Calculated properties

formula & space group & case & functional & remark & result & experiment \\
\hline
Si$_{6}$C$_{4}$SnGe & Cm & - & PBEsol & - & bulk modulus K 109 GPa & - \\
cubic BaZrO$_{3}$ & Pm-3m & - & B3PW91 & - & calculated band gap 4.89 eV & band gap = 5.3 eV (cubic perovskite) \\
LaAu$_{2}$ZnSi$_{2}$ & P-3m1 & - & PBEsol & without LO-TO splitting & top zone-centre optical mode 289 cm^-1 & - \\
La$_{2}$Zn$_{2}$AsSbO$_{2}$ & P4mm & (001) biaxial strain, ε = +2.4% & r2SCAN & without LO-TO splitting & top zone-centre optical mode 390 cm^-1 & - \\
Ni4Au & R-3m & at 2 GPa & EAM (force field) & - & min. optical phonon freq. at Γ (imag. as negative) 48.96 cm^-1 & - \\
Y$_{2}$LiSn & P4/mmm & - & r2SCAN & - & formation enthalpy -0.51 eV/atom & - \\
Ba4TeSe3 & R-3m & - & r2SCAN & - & V/N 38.4 A^3/atom & - \\
C40 NbSi$_{2}$ & P6$_{2}$22 & - & r2SCAN & - & crystallographic density D$_{x}$ 5.668 g cm⁻³; nearest-neighbor distance averaged over all atoms 2.576 Å; unit-cell edge length a 4.796 Å; lattice constant c 6.578 Å; average of the 10 shortest interatomic distances from the Nb site 2.707 Å & density = 5.66 g/cm³ (C40), a = 4.79, c = 6.59 Å \\